1. Sc3NbN4 (#194): DFT-r2SCAN formation energy from the elements -2.03 eV atom⁻¹
2. PaPtGa (#216): DFT-r2SCAN formation energy from the elements -0.81 eV atom⁻¹
3. gallium vanadate (GaVO4) (#14): DFT-r2SCAN ion-clamped dielectric constant 3.27, minimum optical phonon frequency at q = 0 63 cm-1, highest Γ-point phonon frequency including LO–TO splitting 1058 cm-1
4. V15F32 (#2): DFT-r2SCAN atomic volume 11.3 Å³/atom
5. CrVO4-type InPO4 (Cmcm), wavelength: 193, thickness: 2000, diameter: 80, bias: 5, gap: HSE06, bands: semilocal: a photodiode's simulation (drift-diffusion, with HSE06's gap and AMSET on r²SCAN's bands) PD bandwidth 3.72 GHz, quantum efficiency at a wavelength of 193 nm 100 %, bandwidth-efficiency product 3.71 GHz, saturation photocurrent density 381.9 A/cm²
6. Ba2InSb3Te (#8): DFT-r2SCAN formation energy from the elements -0.93 eV atom⁻¹
7. magnesium bismuthide (Mg3Bi2) (#122), temperature: 300: Boltzmann equation in r²SCAN average lattice thermal conductivity at 300 K from the Boltzmann transport equation with r2SCAN 2.06 W m-1 K-1, lowest directional κL at 300 K (r2SCAN, phonon BTE) 1.79 W m-1 K-1, ratio of maximum to minimum directional lattice thermal conductivity at 300 K from the Boltzmann transport equation with the r2SCAN functional 1.22, average relative linewidth ⟨Γ/ω⟩ at 300 K from the r2SCAN phonon Boltzmann equation 1.86 %, r2SCAN BTE coherent share of κ_lat at 300 K 6.03 % [measured: Mg3Bi2 (P-3m1): thermal conductivity = 2.36 W/(m K) (in the basal plane, 300 K, less the electrons' part, PPMS thermal transport)]
8. Se8S (#5), temperature: 300: Boltzmann equation in r²SCAN+rVV10 (remark: relaxed again to a volume 9% smaller than its try's) average lattice thermal conductivity at 300 K from the Boltzmann transport equation with r2SCAN 1.58 W m-1 K-1, lowest directional κL at 300 K (r2SCAN, phonon BTE) 0.63 W m-1 K-1, ratio of maximum to minimum directional lattice thermal conductivity at 300 K from the Boltzmann transport equation with the r2SCAN functional 5.42, average relative linewidth ⟨Γ/ω⟩ at 300 K from the r2SCAN phonon Boltzmann equation 3.13 %, r2SCAN BTE coherent share of κ_lat at 300 K 8.29 %
9. Cu3Sn4 (#166): r²SCAN, from the Fermi surface average plasma frequency ωp 7.32 eV
10. Ta8MoGa2Ge (1 0 0) (#66): DFT-r2SCAN work function 4.25 eV
11. CuAuO2 (1 1 1) (#14): r²SCAN+U surface energy 0.73 J/m^2
12. CaPb5 (0 6 1) (#65): DFT-r2SCAN surface energy 0.37 J/m^2
13. Li2Ti5Mo3O20 (0 0 1) (#30): DFT-r2SCAN surface energy 0.71 J/m^2
14. LiMnCoSb (F-43m): DFT-r2SCAN calculated energy gap 0.00 eV
15. Ca3NdO4 (#221), compare: mixture: LDA against the same mixture relaxed again LDA energy relative to the mixture of competing phases 30 meV atom⁻¹
16. Ga11Ti2V11O48 (#1): DFT-r2SCAN formation energy from the elements -2.38 eV atom⁻¹
17. Zr5Zn4 (1 0 9) (#139): DFT-r2SCAN work function 4.11 eV
18. CaNiCuP2 (#119): DFT-PBEsol electron-phonon resistivity at 300 K 12.2 uOhm cm
19. YScH2O2 (#115): DFT-r2SCAN total magnetic moment per atom 0.00 μB per atom
20. Sc3BiSb2 (#164): DFT-r2SCAN shear modulus G 39 GPa, modulus of elasticity 98 GPa
21. Zn3Ru8Te19 (#36): r²SCAN+rVV10 total magnetic moment per atom 0.00 μB per atom
22. CaScTa2O3N3 (#146): DFT-HSE06 calculated energy gap 3.64 eV
23. MgNb2O4 (#58): DFT-r2SCAN calculated energy gap 1.63 eV
24. AgInO2 (R-3m), temperature: 300, grain: 50: Boltzmann equation in PET-MAD, on a structure that the potential relaxed and DFT didn't average phonon thermal conductivity at 300 K from Boltzmann transport with an ML potential 15.12 W m-1 K-1, lattice thermal conductivity along the most conductive direction at 300 K from the Boltzmann transport equation with a machine-learned potential 18.36 W m-1 K-1, MLIP-BTE phonon thermal conductivity at 300 K, minimised over all directions 13.50 W m-1 K-1, highest-to-lowest directional ratio of lattice thermal conductivity κl at 300 K obtained by solving the BTE with a machine learning potential (MLP) 1.36, isotopically pure mean κL at 300 K (MLIP, BTE) 15.20 W m-1 K-1, MLIP-BTE average phonon linewidth normalized by frequency at 300 K 5.91 %